First-principles data

formula; space group; case; method; remark; result; experiment
Ru4RhCoAl6; P4mm; +2.25% biaxial strain in the (001) plane; WC; doubtful; DOS within ~0.4 eV of E_F 0.570 states/eV per atom; -
GaSe; P-6m2; -; PBE+D3(BJ); -; "polycrystalline shear modulus in the Voigt-Reuss-Hill approximation 19.47 GPa; E_Hill 48.27 GPa; C11 92.43 GPa; C12 25.01 GPa; C13 11.31 GPa"; C11 103 GPa (295 K, ultrasound), C12 27.5 GPa (ε, single crystal, Brillouin scattering), C13 12.2 GPa (ε, single crystal, Brillouin scattering)
SnSiGe₂O₈; P-1, triclinic; -; HSE06@PBE; -; calculated lowest direct bandgap 3.251 eV; -
HfSiO4; P-4m2; -; GGA-PBEsol; -; "lowest zone-centre optic mode frequency (negative when imaginary) -137.9 1/cm; ε_∞ (isotropic average) 4.878; static refractive index n(0) averaged over directions 2.209; n_e − n_o -0.025"; HfSiO4 (phase not stated): electronic permittivity 3.8